DFT results

Li2S (Fm-3m) was studied in LDA, where its formation enthalpy equals -1.43 eV/atom. When Li2S (Fm-3m) is measured, the formation enthalpy is -441.4 kJ/mol (298 K).
Within HSE06, MoZnTeO6 (P21212, orthorhombic) is found to have a formation enthalpy of -1.52 eV/atom.
Pt4CsP2 (Cmmm, orthorhombic) was studied in r²SCAN, where its formation enthalpy equals -0.56 eV/atom.
Ga3SbSe2Br2 (Imm2, orthorhombic) was studied in r²SCAN, where its formation enthalpy equals -0.66 eV/atom.